[SG4] Zn7Rh in Fm-3m: calculated E_gap = 0.0 eV
[hybrid DFT (HSE06)] Al3Ni4MgCa2 in P-4m2: calculated E_gap = 0.0 eV
[DFT-PBEsol] B2PAs in R3m: calculated E_gap = 1.0 eV
[GAM] In2PdNi in Pmm2, (001) plane strained biaxially by -1%: calculated E_gap = 0.0 eV
[DFT (LDA)] Mg2SSe in I41/amd: calculated E_gap = 2.1 eV
[DFT (r2SCAN)] SnAgZr in I4/mmm: calculated E_gap = 0.0 eV
[DFT-PBEsol] Fe2CuAgO4 in P-6m2 (remark: doubtful: it relaxed to a cell whose proportions differ from the given one's by over 8%): calculated E_gap = 0.0 eV
[DFT (r2SCAN)] Ga3In3PSb5 in Pmm2, (001) plane strained biaxially by -3.6%: calculated E_gap = 0.0 eV
[hybrid DFT (HSE06)] MnTiTe4 in P-3m1, (0001) plane strained biaxially by +1.5%: calculated E_gap = 0.0 eV
[hybrid DFT (HSE06)] SnO2 in I4/m: calculated E_gap = 3.6 eV; vs experiment: SnO2 (phase not stated): band gap = 3.6 eV (bulk, approximate)
[DFT (r2SCAN)] Si5CSn4 in R3m, (11-20) plane strained biaxially by +0.5%: calculated E_gap = 0.0 eV
[hybrid DFT (HSE06)] zircon-type ScPO4: calculated E_gap = 6.7 eV; vs experiment: optical gap = 7.0 eV (single crystal, excitonic)
[DFT-PBEsol] Ni2TiHfSi2 in Amm2, (001) plane strained biaxially by +3%: calculated E_gap = 0.0 eV
[DFT (r2SCAN)] PbMg2O4 in C2/m: calculated E_gap = 1.8 eV
[DFT-PBEsol] ordered InAs0.2Sb0.8 in R-3m, P = 4 GPa: calculated E_gap = 0.0 eV
[DFT-PBEsol] Nb2V2TaSi10 in I4/mmm: calculated E_gap = 0.0 eV